Benchmark for SrCoAs2O7 (P21/c)

Volume. Experiment gives 13.77 Å³/atom (297 K, diffraction). Calculations give 13.82 Å³/atom with r2SCAN+U.